DFT results

C4O6 [P2_1/c, No. 14] (under 4 GPa) was studied in r2SCAN+D3(BJ), where its theoretical direct band gap equals 4.183 eV.
Within vdW-DF, KNaAu2Se2 (potassium sodium gold selenide) [Amm2, No. 38] is found to have a theoretical direct band gap of 2.021 eV.
Within LC-ωPBE, RbMgAgTe2 (rubidium magnesium silver telluride) [I-4m2, No. 119] is found to have a theoretical direct band gap of 6.836 eV.
Within HSE06+D3, SnCl3Br [Pmn2_1, No. 31] (under 1.5 GPa) is found to have a theoretical direct band gap of 4.300 eV.
B3N2P [I-4m2, No. 119] (under 9 GPa) was studied in GGA-PBEsol, where its theoretical direct band gap equals 1.405 eV.
tetragonal zircon BiVO4 [I41/amd] (+4.5% uniaxial strain along [001]) was studied in HSE, where its theoretical direct band gap equals 3.655 eV.
rutile-type zirconia (under 6 GPa) was studied in mTASK, where its theoretical direct band gap equals 5.309 eV. In the lab, ZrO2 (monoclinic, P21/c) at ambient pressure shows a smallest direct gap of 5.3 eV (electron energy loss spectroscopy).
Within HISS+SOC, Ba3MoO6 [C2/m] is found to have a theoretical direct band gap of 4.461 eV, a mh* (harmonic average over directions) of 1.677 m_e, a G_VRH of 24.12 GPa, a modulus of elasticity (Hill average) of 67.19 GPa, a Poisson's ratio νH in the Hill approximation of 0.393 and a longitudinal acoustic velocity (polycrystalline average) of 4.756 km s⁻¹.
K4TeSe [P4/mmm, No. 123] (keeping the Rb4TeSe lattice) was studied in HSE, where its theoretical direct band gap equals 2.570 eV.
Within GGA-PBEsol, Ba4SrAu2S7O [Cm, No. 8] (under biaxial strain of +3% in the (100) plane, other dimensions fixed) is found to have a theoretical direct band gap of 0.283 eV.
InGa4N5 (indium gallium nitride) [I-4m2, No. 119] was studied in GW (G0W0 from r2SCAN), where its theoretical direct band gap equals 2.097 eV. Measurements on In0.20Ga0.80N (alloy, P63mc) find a band gap of 2.4 eV (film, 298 K, n-type, corrected for Fermi energy using interpolated electron mass, resonant Raman scattering).
BiCuSeTe [R-3m] was studied in HSE, where its theoretical direct band gap equals 0.939 eV.